With rev-vdW-DF2, we obtain for GeSi4C4Sn [P3m1] (+1.5% biaxial strain in the (0001) plane) (remark: doubtful) a density of states within about 0.2 eV of the Fermi level of 0.201 states/eV per atom.
Calculations on bcc In with PBE+SOC yield a volume of 28 Å³/atom. In experiments on In (I4/mmm), the volume is 25.49 Å³/atom (diffraction).
Calculations on orthorhombic VWN2 [Imm2] (uniaxial strain ∥ [001]: +0.8%) with GGA-PBE yield a density of states within about 0.2 eV of the Fermi level of 0.534 states/eV per atom, a mean Fermi velocity of 3.783 10⁵ m/s, an energy relative to the unstrained cell of 1.057 meV/atom and a uniaxial stress, positive in tension of 4.564 GPa.
Calculations on rhombohedral PbGeSi4N8 [R3m] with PET-OMAD-S (machine-learned potential) yield a shear modulus (Hill average) of 152.9 GPa, a Young's modulus (Hill average) of 378.6 GPa, an elastic constant C11 of 470.8 GPa, an elastic constant C12 of 168.4 GPa, an elastic constant C13 of 102.3 GPa and an elastic constant C33 of 486.2 GPa.